Simulation summary

compound, space group, system, observed, method, calculated band gap [eV]
BeAl2SiAs4, I-42m, -, -, HISS, 2.11
trigonal InSiCN, P3m1, -, -, M06-HF, 8.51
Ga2AsSb, P3m1, "+2.4% uniaxial strain along [11-20], other dimensions held", "unstrained GaAs0.5Sb0.5 (alloy, F-43m): band gap = 0.81 eV", LDA, 0.00
NaO, P42/mnm, -, -, HSE06, 4.01
rhombohedral Mo2N, R-3m, at 8 GPa, "Mo2N (phase not stated) at ambient pressure: band gap = 0 eV (a metal, no gap)", HSE06, 0.00
Sc2SnSe, R-3m, -, -, HSE06, 0.00
ZrSbSe, Immm, -, -, HSE06, 0.00
Sc3GaO6, Cmc21, at 12 GPa, -, HLE17, 4.47
triclinic YPSe4, P-1, at 0.5 GPa, -, r²SCAN+D3(BJ), 1.42
Ta2O5, Pmmn, -2% uniaxial strain along [001], unstrained Ta2O5 (phase not stated): band gap = 4.0 eV, DSH, 4.76
SnGeO4, I-4m2, -, -, evGW@r²SCAN, 4.11
trigonal ZrLiRbF6, P312, at the lattice parameters of CsLiZrF6, -, SCAN0, 10.50
tetragonal Re3Si4, I4/mmm, -, -, HSE06, 0.00
Zn2Cd2SeTe3, Amm2, -, -, HISS+SOC, 1.43
tetragonal ordered ZnSe0.8Te0.2, I-4m2, "biaxial ε∥ = +1%, (100) plane", -, HSE06, 1.86
L12 NbRu3, Pm-3m, -, "NbRu3 (phase not stated): band gap = 0 eV (a metal, no gap)", r²SCAN+rVV10, 0.00
Li2ClBr, P-4m2, at 2 GPa, -, r²SCAN, 6.05
2H-MoTe2, P63/mmc, "+2% biaxial strain in the (0001) plane, other dimensions held", "unstrained MoTe2 (2H, P63/mmc): band gap = 1.0 eV", LDA (VWN), 0.62
monoclinic NiB, C2/m, -, "NiB (Cmcm): band gap = 0 eV (metallic, no gap)", HSE06, 0.00
rhombohedral Sc2CuO, R3m, -, -, r²SCAN-L, 0.00
monoclinic Lu3LaN2Se2F2, Cm, "+1% (010) biaxial strain, out-of-plane dimension fixed", -, DD-r²SCANH+SOC, 2.94
D022 Pt3V, -, "biaxial ε∥ = +1%, (100) plane", -, HSE06, 0.00
monoclinic ordered Ga0.75Al0.25As0.25Sb0.5P0.25, Pm, -, -, HSE06, 0.95
cubic Ga4Mn, Im-3m, at 8 GPa, "Ga4Mn (Im-3m) at ambient pressure: band gap = 0 eV (a metal, no gap)", LDA, 0.00